NaCl-type CaSe, +1% axial strain in the [111] direction
functional: r2SCAN
average volume per atom: 26.4 Å^3/atom

Ni2Si3 (nickel silicide) (P63/mmc)
functional: PBEsol
average volume per atom: 12.8 Å^3/atom

VB2 (R-3m), -0.8% uniaxial strain along [0001]
functional: SevenNet-0 (machine-learned potential)
average volume per atom: 8.5 Å^3/atom
experiment: unstrained VB2 (P6/mmm): volume = 7.93 Å³/atom (295 K, diffraction)

PdNi2Sn4 (R-3m)
functional: HSE12
average volume per atom: 18.8 Å^3/atom

KNa2Au3SbAs (R3m)
functional: LAK
average volume per atom: 27.3 Å^3/atom

CsCaP (cesium calcium phosphide) (P4/nmm)
functional: PBEsol
average volume per atom: 33.4 Å^3/atom

MoRh6Ga (P4/mmm)
functional: HSE06
average volume per atom: 13.7 Å^3/atom

ZrTaTi2 (Fm-3m)
functional: LDA
average volume per atom: 17.2 Å^3/atom